Formula, Space group, Case, expt., Functional, Remark, Result
Rb2ThSnS4, P2/m, -, -, HSE03, -, calculated width of the largest electronic gap close to EF 1.856 eV; calculated occupied-unoccupied gap 1.856 eV
NbTaMo7, Fmm2, -, -, r2SCAN, -, average volume per atom 16.1 Å^3/atom
Au3Ag2In4, "P3m1, No. 156", -, -, PBEsol, -, "elastic stiffness constant C44 13.70 GPa; ν_VRH 0.436; speed of sound (longitudinal, polycrystalline) 3.056 km/s; polycrystalline transverse sound velocity 1.030 km/s; elastic Debye temperature θD 124.4 K"
Cd4HgSTe4(11-20) surface, "R3m, No. 160", 9.0 Å slab, -, HSE06, -, ionization potential (IP) 5.78 eV
cadmium(II) telluride(1 0 0) surface, "Pmmn, No. 59", 11.5 Å slab, CdTe (F-43m): ionisation energy 5.7 eV, PBEsol+D3, -, ionization potential (IP) 5.46 eV
Ag2Sn, "P-62m, No. 189", "neutral missing Ag atom (13-fold site), Sn-rich limit, 27-atom supercell", -, HSE06, doubtful: it includes the strain energy of another functional's geometry, energy of formation 0.27 eV
Mg4TiSiO8, "C2/m, No. 12", "neutral O self-interstitial, periodic cell with 28 atoms", -, PBEsol+U, -, calculated width of the largest electronic gap close to EF 3.604 eV; calculated occupied-unoccupied gap 3.604 eV
Ti4C2O(0 0 1) surface, "C2/m, No. 12", 4.6 Å slab, -, HSE06, -, density of electronic states g(E) within roughly 0.2 eV on either side of the Fermi level 0.253 states/eV per atom
Ca3NbN3, "Cmcm, No. 63", "neutral missing Ca atom (5-fold site), periodic cell with 28 atoms", -, HSE06, -, calculated occupied-unoccupied gap 0.000 eV; largest atomic spin magnetic moment 0.000 μ_B
Zr3Ga5, "Cmcm, No. 63", "Al at the Ga position (site 1 of 3), 1 out of 20", -, PBEsol, -, density of electronic states g(E) within roughly 0.4 eV on either side of the Fermi level 0.371 states/eV per atom
Zr3GeO8, I-42m, "neutral Ge-on-Zr antisite (4-fold site), 24-atom cell", -, r2SCAN, -, average nearest-neighbor outward relaxation at the defect site -0.242 Å; greatest distance moved by any host atom 0.312 Å
InGa3Al3Sb7, "P1, No. 1", "neutral O in an interstitial position, 28-atom host supercell, chemical potentials taken from the elemental phases", -, r2SCAN, -, energy of formation -2.18 eV
SrZn3(1 0 0) surface, "Pmmn, No. 59", 10.7 Å slab, -, HSE06, -, WF 3.48 eV
Mg3Zr4, P63/m, "neutral Zr vacancy (next to 3 Mg and 9 Zr), 28-atom cell, Zr-rich", -, optB88-vdW, doubtful: it includes the strain energy of another functional's geometry, energy of formation 2.33 eV
CaPS3, "P2_1/c, No. 14", -, "a = 6.532, b = 7.281, c = 11.101 Å (on the paper's own axes)", HSE06, -, length of lattice vector a 6.599 Å; unit-cell edge length b 7.327 Å; c-axis lattice parameter 11.16 Å
Ti5Fe4Ga, P4/mmm, "(101) surface, 8.6 Å film", -, r²SCAN+rVV10, -, calculated band gap 0.00 eV
Ba2Pt6GeAs, "R-3m, No. 166", -, -, MACE-MPA-0 (machine-learned potential), -, average volume per atom 22.2 Å^3/atom
Pd2CuAl3(11-20) surface, "P-3m1, No. 164", 8.5 Å slab, -, PBEsol, -, density of electronic states g(E) within roughly 0.2 eV on either side of the Fermi level 0.370 states/eV per atom
Ti4Mo2CoNi, "I4/mmm, No. 139", -, -, PBEsol, -, bulk modulus B0 182 GPa
La3Pt2NiIn3, P-62m, -, -, PBEsol, -, density of electronic states g(E) within roughly 0.2 eV on either side of the Fermi level 0.788 states/eV per atom; VRH shear modulus G 26.79 GPa; VRH-averaged elastic modulus E 73.20 GPa; elastic stiffness constant C11 124.6 GPa; elastic stiffness constant C12 55.28 GPa; elastic stiffness constant C13 90.67 GPa
Ga8TeSe3S4, "P1, No. 1", "Br at the Se position (site 2 of 3), 1 out of 6", -, r²SCAN+D3(BJ), -, ΔE_sub 1.13 eV
ordered CdSe0.5Te0.5, "P4/nmm, No. 129", "Ga at the Cd position (next to 1 Se and 5 Te), 6.25% Ga-doped", -, r²SCAN+rVV10, -, length of lattice vector a 4.132 Å; c-axis lattice parameter 11.83 Å; average distance from the dopant site to its 6 nearest neighbors 2.924 Å; relative change in volume per atom -0.450 %
Pd7BiAs2, "Fmmm, No. 69", -, -, PBEsol, -, density of electronic states g(E) within roughly 0.4 eV on either side of the Fermi level 0.467 states/eV per atom
Ag2CdP2S6, -, "neutral antisite P on the Ag sublattice in a sheet, periodic cell with 33 atoms", -, r²SCAN+D4, doubtful, EA 4.06 eV